| crystal | space group | system | measured | theory | remark | result |
|---|---|---|---|---|---|---|
| Sc3Ta2NbC6(010) slab | C2/m, No. 12 | 14.3 Å film | - | MS-PBEl | - | near-Fermi-level density of states (DOS, window half-width ≈ 0.2 eV) 0.229 states/eV per atom |
| Au6InSn3(110) slab | Cmc21, No. 36 | 13.9 Å film | - | GGA-PBEsol | - | surface energy σ 0.6 J/m2 |
| Ca3RhGa3Ge2 | P-62m, No. 189 | - | - | PET-OMAD-S (machine-learned potential) | without LO-TO splitting | highest optical phonon frequency at Γ 248 1/cm |
| BaSbAs | P21/m | Sr substituting for Ba, 1 in 8 | - | SG4 | doubtful: it includes the strain energy of another functional's geometry | substitution energy 0.2 eV |
| CaMgAgGaSe4 | I-4, No. 82 | - | - | GGA-PBEsol | - | relative permittivity εr (electronic contribution, averaged over directions) 6.252; n∞ (orientational average) 2.500 |
| CsMgP | P4/nmm, No. 129 | - | - | HSE | - | unit cell dimension a 4.507 angstrom; lattice parameter c 8.734 angstrom; crystal density 3.522 g/cm3; average nearest-neighbor distance ⟨dNN⟩ 2.955 angstrom; average distance from Cs to its 18 nearest neighbors 4.049 angstrom |
| FrMnBr3 | P63/mmc, No. 194 | - | - | Hartree-Fock | not the ground state | highest spin moment of any atom 4.803 μ_B |
| ZrCuGe | Pnma, No. 62 | - | - | vdW-DF2 | - | near-Fermi-level density of states (DOS, window half-width ≈ 0.4 eV) 0.445 states/eV per atom |
| Mn2CoAl | F-43m, No. 216 | gallium at the manganese position (next to 4 Co and 4 Mn), 1 in 16 | - | vdW-DF-C09 | doubtful: it includes the strain energy of another functional's geometry | substitution energy -1.0 eV |
| Hf3TiBi2P2 | P3m1, No. 156 | - | - | HISS+SOC | - | near-Fermi-level density of states (DOS, window half-width ≈ 0.4 eV) 0.209 states/eV per atom |
| TiSiO4(010) slab | P21/c, No. 14 | 8.8 Å film | - | DFT-LDA | - | electron affinity (EA) 5.9 eV |
| ScFeAl5 | P4/mmm, No. 123 | osmium at the iron position, 1 in 4 | - | GGA-PBEsol | - | substitution energy -0.2 eV |
| Zr2V2CuAg3Ga8 | Fmm2, No. 42 | - | - | r²SCAN | - | spin polarisation in the vicinity of the Fermi level 9.33 %; highest spin moment of any atom 1.894 μ_B |
| CdZn3O4 | Pm, No. 6 | gallium at the zinc position (site 2 of 3), 1 in 12 | CdZn3O4 (alloy, P63mc): band gap = 2.46 eV (film, near-band-edge luminescence) | GGA-PBEsol | - | calculated maximum bandgap in the neighbourhood of the Fermi energy 0.224 eV; calculated electronic gap between occupied and empty levels 0.000 eV |
| cubic Y2O3 | Ia-3, No. 206 | gadolinium at the yttrium position (site 2 of 2), 1 in 16 | undoped Y2O3 (Ia-3): band gap = 5.6 eV (approximate) | HSE | - | calculated maximum bandgap in the neighbourhood of the Fermi energy 5.615 eV; calculated electronic gap between occupied and empty levels 5.615 eV; total spin moment ms of the cell 7 μ_B; highest spin moment of any atom 6.927 μ_B |
| HfTiSi4 | Pmma | (100) surface, 9.0 Å film | - | HSE | - | near-Fermi-level density of states (DOS, window half-width ≈ 0.2 eV) 0.288 states/eV per atom |
| In5GaP4Sb2 | Cm, No. 8 | neutral indium vacancy (site 1 of 5), 36-atom cell, from the pure elements | - | HSE | doubtful: it includes the strain energy of another functional's geometry | energy of formation 2.3 eV |
| D022 NbAl3 | I4/mmm | In substituting for Nb, 20% In | - | HISS | - | near-Fermi-level density of states (DOS, window half-width ≈ 0.4 eV) 0.318 states/eV per atom |
| rock-salt PuSe | - | tungsten at the plutonium position, 1 in 16 | - | GGA-PBEsol | doubtful | substitution energy 5.5 eV |
| WMo2ReSe8 | Pm, No. 6 | - | - | r²SCAN+D3(BJ) | - | volume per atom 20 A^3/atom |
| Mg5Au4Ge | P4/mmm, No. 123 | - | - | GGA-PBEsol | doubtful | near-Fermi-level density of states (DOS, window half-width ≈ 0.4 eV) 0.271 states/eV per atom |
| SnZn2Sb2(100) slab | I4cm, No. 108 | 4.2 Å film | - | GGA-PBEsol | - | E_vac − EF 4.4 eV |
| Mo2SnS6 | P3m1 | P substituting for S (site 5 of 6), 1 in 24 | - | rVV10 | - | calculated electronic gap between occupied and empty levels 0.000 eV |
| CaPdSnGe | Cmc21, No. 36 | - | - | DFT-LDA | doubtful: it includes the strain energy of another functional's geometry | E_f -0.7 eV atom⁻¹ |